Computed values

crystal, symmetry, system, theory, remark, result, lab value
SrRu2O6, P-31m, -4.5% biaxial strain in the (0001) plane, r2SCAN, without LO-TO splitting, ω_max(Γ) 647 cm⁻¹, "unstrained SrRu2O6 (layered hexagonal, Ru honeycomb, P-31m): highest zone-centre phonon = 632.5 cm⁻¹ (powder, 300 K, polarized Raman)"
Ca3Cu2Zn2P4, P-3m1, -1.5% uniaxial strain along [0001], MN15, -, calculated minimum direct energy gap 2.726 eV; strain-induced change in total energy 1.868 meV per atom; σ_uniaxial (tensile > 0) -1.727 GPa, -
Mg2Sc2Ag3, R-3m, -, r2SCAN, -, density of states within about 0.2 eV of the Fermi energy 0.505 states/eV per atom, -
TiPt4, I4/m, -, r2SCAN, -, formation enthalpy -0.65 eV/atom, -
ZnInGe, P4/nmm, -, PBEsol, doubtful, density of states within about 0.2 eV of the Fermi energy 0.339 states/eV per atom, -
tin(IV) sulfide (SnS2), Pbca, -, PBEsol, without LO-TO splitting, ω_max(Γ) 338 cm⁻¹, "SnS2 (P-3m1): highest zone-centre phonon = 339 cm⁻¹ (single crystal, room-temperature far-infrared reflectivity)"
Cd4Bi6O13, Amm2, -, PBEsol, -, CBM effective mass 0.33 m₀, -
ZnCd5Se6, C2, -, r2SCAN, -, formation enthalpy -0.67 eV/atom, -
ScS2, C2/m, -, MGGAC, -, calculated minimum direct energy gap 2.319 eV, -
FeNi2Ge, Fm-3m, -, LDA, -, density of states within about 0.2 eV of the Fermi energy 1.049 states/eV per atom; average electron speed at the Fermi level 2.773 10⁵ m/s; spin polarization near the Fermi level -55.06 %; highest spin magnetic moment among all atomic sites 2.463 μ_B, -
Pb2ZnO2I2, C2/m, on the lattice of Pb2CdO2I2, B3LYP, -, calculated VBM–CBM gap 3.56 eV, -
SrCaZnAs2, Cmc21, +0.8% biaxial strain in the (100) plane, PBEsol, -, volume 24.6 Å^3/atom, -
NaTl2AlF6, Fm-3m, -, SevenNet-l3i5 (machine-learned potential), -, isotropic aggregate VP 3.215 km s⁻¹; S-wave velocity of the polycrystalline material 1.646 km s⁻¹; Debye temperature from elastic wave velocities 221.8 K, -
zinc(II) oxide (ZnO), -, +1% uniaxial strain along [1-100], optB88-vdW, -, volume 12.1 Å^3/atom, unstrained ZnO (P63mc): volume = 11.80 Å³/atom (diffraction)
Cd3HgSeTe3, Pmm2, -, PET-OMAD-S (machine-learned potential), -, average lattice thermal conductivity at 300 K 1.335 W/(m·K); lattice thermal conductivity (κxx + κyy + κzz)/3 at 300 K with one isotope per element 1.339 W/(m·K), -
K2Rb2SeSO6, P3m1, -, r2SCAN, -, volume 19.8 Å^3/atom, -
frankdicksonite (barium fluoride), -, started as C2/m, RPA@r²SCAN, -, total energy relative to the CaF₂-type structure 0.760 meV per atom, -
ZrTiO4Br4, C2, -, r²SCAN+D3(BJ), -, formation enthalpy -1.72 eV/atom, -
lanthanum zirconate (La2Zr2O7), C2/m, -, PBEsol, -, formation enthalpy -3.48 eV/atom, "La2Zr2O7 (Fd-3m): formation enthalpy = -4102 kJ/mol (powder, 298 K, high-temperature oxide melt drop solution calorimetry)"
Co2PdSn4, R-3m, "+2.25% biaxial strain in the (0001) plane, other dimensions held", r2SCAN, -, lowest ω_opt(Γ) (< 0 if imaginary) 83.21 cm⁻¹, -
Ag3Au3H4F2, Cm, -, r2SCAN, without LO-TO splitting, ω_max(Γ) 1980 cm⁻¹, -
WNiP, P-62m, -, PBEsol, -, density ρ 12.55 g/cm^3; mean nearest-neighbor separation 2.287 Å; a-axis lattice constant 5.783 Å; c-axis lattice parameter 3.747 Å; average W-site bond length (11 nearest neighbors) 2.658 Å, -
Ru3IrNi2, P3m1, -, r2SCAN, -, elastic stiffness c44 105.8 GPa; Poisson's ratio from the Hill-averaged bulk and shear moduli 0.307; isotropic aggregate VP 5.970 km s⁻¹; S-wave velocity of the polycrystalline material 3.153 km s⁻¹; Debye temperature from elastic wave velocities 448.7 K, -
corundum-type dimanganese trioxide, -, -, LAK, -, density of states within about 0.2 eV of the Fermi energy 0.343 states/eV per atom; spin polarization near the Fermi level 100 %; highest spin magnetic moment among all atomic sites 3.883 μ_B, "Mn2O3 (Pbca): ordered moment = 3.1 μB (for Mn, 2 K, neutron powder diffraction)"
Ti3Cu, Pm-3n, -, EAM (force field), -, G_VRH 26.42 GPa; Hill-averaged Young's modulus 72.61 GPa; elastic stiffness c11 210.5 GPa; elastic stiffness c12 38.65 GPa; elastic stiffness c44 8.55 GPa; Poisson's ratio from the Hill-averaged bulk and shear moduli 0.374, -
Rb4ZnAs2, R-3m, -, PBEsol, -, volume 39.7 Å^3/atom, -
4H-zinc(II) sulfide, -, at 7.5 GPa, r2SCAN, -, calculated VBM–CBM gap 3.14 eV, "ZnS (4H, P63mc) at ambient pressure: band gap = 3.85 eV"
CaAgSeCl, R-3m, -1.5% biaxial strain in the (0001) plane, HSE06+D3, -, calculated VBM–CBM gap 2.61 eV, -
Ca2NI, P63/mmc, -, r2SCAN, -, a-axis lattice constant 3.804 Å; c-axis lattice parameter 14.52 Å; density ρ 4.035 g/cm^3; mean nearest-neighbor separation 2.694 Å; minimum distance from Ca to its nearest neighbors 2.499 Å; longest Ca bond length in the first coordination shell 2.499 Å, -
GdSnN, P4/nmm, -, PBEsol, -, density ρ 7.570 g/cm^3; mean nearest-neighbor separation 2.535 Å; a-axis lattice constant 4.050 Å; c-axis lattice parameter 7.756 Å; average N-site bond length (4 nearest neighbors) 2.239 Å, -
LaMo2Sn2C, P4/mmm, -, LDA (VWN), -, density of states within about 0.2 eV of the Fermi energy 0.681 states/eV per atom, -
LaAu2Si2, I4/mmm, -, HSE06, -, volume 19.5 Å^3/atom, volume = 19.15 Å³/atom (diffraction)